{"compound": "AgCuZr6", "space_group": "Pm-3", "method": "MACE-MPA-0 (machine-learned potential)", "formation energy [eV per atom]": -0.02}
{"compound": "V2ZrHfSi2", "space_group": "I4mm", "method": "PET-MAD-S 1.6 (machine-learned potential)", "bulk modulus K [GPa]": 143}
{"compound": "TiZrN2", "space_group": "C2/m", "method": "r2SCAN", "volume per atom [Å3/atom]": 10.8}
{"compound": "Ga2Ge2O7", "space_group": "Fd-3m", "method": "r2SCAN", "highest phonon frequency at q = 0 for the cell used in the calculation [cm-1]": 901.5}
{"compound": "LaPd2Si", "space_group": "R-3m", "method": "r2SCAN", "lowest ω_opt(Γ) (< 0 if imaginary) [cm-1]": 81.56}
{"compound": "La2CaSe3", "space_group": "P-3m1", "method": "LDA", "electronic density of states near the Fermi level (within about 0.2 eV) [states/eV per atom]": 0.455}
{"compound": "BaHAt", "space_group": "P4/nmm", "method": "r2SCAN", "cell parameter a [angstrom]": 4.791, "c-axis lattice parameter [angstrom]": 8.102, "D_calc [g/cm3]": 6.219, "⟨dNN⟩ [angstrom]": 3.035, "mean interatomic distance between astatine and its 14 nearest neighbouring atoms [angstrom]": 3.893}
{"compound": "SnMnN2", "space_group": "I-42d", "system": "lattice parameters set to ZnSnN2 values", "method": "HSE06", "largest on-site spin moment [Bohr magnetons]": 4.202}
{"compound": "Zn4MgSeTe4", "space_group": "R3m", "system": "at 1 GPa", "method": "PBEsol", "volume per atom [Å3/atom]": 27.2}
{"compound": "PdV3N", "space_group": "Pm-3m", "method": "LDA", "electronic density of states near the Fermi level (within about 0.2 eV) [states/eV per atom]": 0.931, "Voigt–Reuss–Hill shear modulus [GPa]": 121.8, "VRH Young's modulus [GPa]": 317.1, "elastic tensor component C11 [GPa]": 465.9, "elastic tensor component C12 [GPa]": 166.8, "elastic tensor component C44 [GPa]": 106.2}
{"compound": "BiCuCaTe3", "space_group": "P21/m", "method": "SCAN0", "calculated minimum vertical band gap [eV]": 2.256}
{"compound": "dititanium oxide", "space_group": "P42/mnm", "method": "optB88-vdW+U", "electronic density of states near the Fermi level (within about 0.2 eV) [states/eV per atom]": 0.639}
{"compound": "ZnRhSr", "space_group": "P-6m2", "method": "mBEEF", "formation energy [eV per atom]": -0.36}
{"compound": "Zn2SiO4-III", "space_group": "Pnma", "system": "+1% biaxial strain in the (010) plane", "method": "DD-PBE0", "calculated energy band gap [eV]": 6.30, "experiment": "unstrained Zn2SiO4 (willemite, R-3): band gap 5.4 eV"}
{"compound": "Cd4SSe2Te", "space_group": "P-4m2", "method": "PBEsol", "volume per atom [Å3/atom]": 28.7}
{"compound": "Ti2Ru4RhAl3", "space_group": "P4mm", "method": "HSE06", "remark": "doubtful: it includes the strain energy of another functional's geometry", "formation energy [eV per atom]": -1.04}
{"compound": "Cd2Zn3O5", "space_group": "I-4m2", "method": "r²SCAN+rVV10", "volume per atom [Å3/atom]": 13.3}
{"compound": "Ru2CaGeAs", "space_group": "I4mm", "method": "r²SCAN+SOC", "volume per atom [Å3/atom]": 18.0}
{"compound": "GaZr2N", "space_group": "R3m", "method": "vdW-DF3-opt2", "electronic density of states near the Fermi level (within about 0.2 eV) [states/eV per atom]": 0.403, "avg. Fermi velocity vF [10⁵ m/s]": 4.304}
{"compound": "polonium dioxide", "space_group": "Fm-3m", "system": "+2% isotropic strain within the (001) plane", "method": "HISS+SOC", "volume per atom [Å3/atom]": 13.6, "experiment": "unstrained PoO2 (Fm-3m): volume 15.33 Å³/atom (diffraction)"}
{"compound": "Mg3Cd2ZnSe6", "space_group": "P-4m2", "method": "PBEsol", "directional harmonic mean hole mass ⟨1/mh*⟩⁻¹ [m_0]": 0.344, "Voigt–Reuss–Hill shear modulus [GPa]": 16.41, "VRH Young's modulus [GPa]": 44.48, "elastic tensor component C11 [GPa]": 79.07, "elastic tensor component C12 [GPa]": 30.22}
{"compound": "AlInSc2C", "space_group": "P4/mmm", "method": "r2SCAN", "(ρλ)_c [10⁻¹⁶ Ω m²]": 49.71}
{"compound": "YTeI", "space_group": "Pmmn", "method": "rev-vdW-DF2", "volume per atom [Å3/atom]": 38.1}
{"compound": "InAl2P3", "space_group": "P6322", "system": "-3.6% isotropic strain within the (10-10) plane", "method": "GFN1-xTB (tight binding)", "remark": "without LO-TO splitting", "top zone-centre optical mode [cm-1]": 341}